* orthorhombic PbO, 2D form, 4-layer-thick film: HSEsol E_vac − E_CBM 2.41 eV
* Cu2O [Pn-3m], (111) surface, 12.2 Å film: PBE E_vac − E_CBM 4.30 eV [measured: Cu2O (cuprite, Pn-3m): electron affinity 3.2 eV]
* (100) InGaN2 surface [Pmn2_1, orthorhombic], 8.4 Å thin film: RPBE E_vac − E_CBM 4.17 eV
* (11-20) delafossite CuInO2 surface, 10.1 Å thin film: PBE E_vac − E_CBM 4.42 eV
* (010) Li2TaNbN4 surface [C2/m, monoclinic], 7.6 Å thin film: WC E_vac − E_CBM 3.64 eV
* (11-20) SnSi3C4 surface [P3m1, trigonal], 6.4 Å thin film: PBEsol E_vac − E_CBM 4.56 eV
* hexagonal diamond Sn [P63/mmc], (10-11) surface, 8.8 Å film, hydrogen-capped: PBEsol E_vac − E_CBM 4.00 eV
* Ge2Si3 [C2/m], (001) surface, 5.3 Å film, hydrogen-capped: PBEsol E_vac − E_CBM 3.26 eV
* 4H-SnS2, 2D form, 5-layer-thick film: PBE+D3(BJ) (remark: doubtful) E_vac − E_CBM 5.35 eV [measured: SnS2 (P-3m1): electron affinity 4.16 eV (single crystal, 300 K, slight surface contamination, possible band bending, XPS and IPES)]
* (11-20) GaAl2PAs2 surface [P3m1, trigonal], 4.0 Å thin film: r2SCAN E_vac − E_CBM 3.66 eV
* (010) GeSiN2O surface [Cc, monoclinic], 8.5 Å thin film: LDA E_vac − E_CBM 4.43 eV
* Hf3Se5Te [R3, rhombohedral], 2D form, 2-layer-thick film: HSE06@PBE (remark: doubtful) E_vac − E_CBM 4.61 eV
* Mg2ZnO3 [Immm], (001) surface, 4.5 Å film: HSE06 E_vac − E_CBM 2.99 eV
* (110) Pb5S4Te surface [C2/m, monoclinic], 8.2 Å thin film: PBE0@PBE E_vac − E_CBM 3.01 eV
* (100) SrCaTi2O6 surface [I-42m, tetragonal], 8.2 Å thin film: r2SCAN E_vac − E_CBM 3.54 eV
* (100) tetragonal ZrO2 surface, 7.2 Å thin film: PBE E_vac − E_CBM 2.37 eV [measured: ZrO2 (phase not stated): electron affinity 2.07 eV]
* (11-20) Ge3Si surface [P3m1, trigonal], slab thickness 8.0 Å, H-passivated: revPBE E_vac − E_CBM 3.06 eV
* (11-20) hexagonal CdSe surface, 6.4 Å thin film: PBEsol+D3(BJ) E_vac − E_CBM 4.10 eV [measured: CdSe (wurtzite, P63mc): electron affinity 4.95 eV (300 K)]
* (11-20) 2H-GaSb surface, 6.5 Å thin film: PBE+D3(BJ) E_vac − E_CBM 4.24 eV [measured: GaSb (cubic, F-43m): electron affinity 4.06 eV (300 K)]
* (001) rock-salt PbTe surface, 6.6 Å thin film: PBE E_vac − E_CBM 3.34 eV [measured: PbTe (Fm-3m): electron affinity 4.6 eV]
* (11-20) BaAg2S2 surface [P-3m1, trigonal], 8.6 Å thin film: r²SCAN+D4 E_vac − E_CBM 2.60 eV
* (010) Sc4InN5 surface [Immm, orthorhombic], 4.6 Å thin film: rev-vdW-DF2 E_vac − E_CBM 3.09 eV
* (111) cuprite-type Ag2O surface, 10.9 Å thin film: PBE+D3(BJ) E_vac − E_CBM 4.64 eV
* RbLiO [P63/mmc], (11-20) surface, 5.1 Å film: PBE+D3(BJ) E_vac − E_CBM 1.46 eV
* BiSb3Se2Te4 [Cm], (010) surface, 8.4 Å film: r²SCAN+D4 E_vac − E_CBM 4.10 eV
* GeSb2Se2Te2 [R3m, rhombohedral], 2D form, 2-layer-thick film: PBE (remark: doubtful) E_vac − E_CBM 5.52 eV
* BP, 2D form: PBE E_vac − E_CBM 4.23 eV
* Al2SeS [P3m1, trigonal], 2D form, 1 ML: PBE+D3(BJ) E_vac − E_CBM 3.98 eV
* W2Mo2S5Se3 [Cm, monoclinic], 2D form, 1 ML: r²SCAN+D3(BJ) (remark: doubtful) E_vac − E_CBM 3.74 eV
* (010) AgTlTe surface [Pnma, orthorhombic], 9.7 Å thin film: PBEsol E_vac − E_CBM 3.66 eV
* WMoS2Se2 [Cm, monoclinic], 2D form, 3-layer-thick film: optB88-vdW (remark: doubtful) E_vac − E_CBM 3.66 eV
* (11-20) Sc3AlN4 surface [R-3m, rhombohedral], 6.3 Å thin film: PBE E_vac − E_CBM 2.55 eV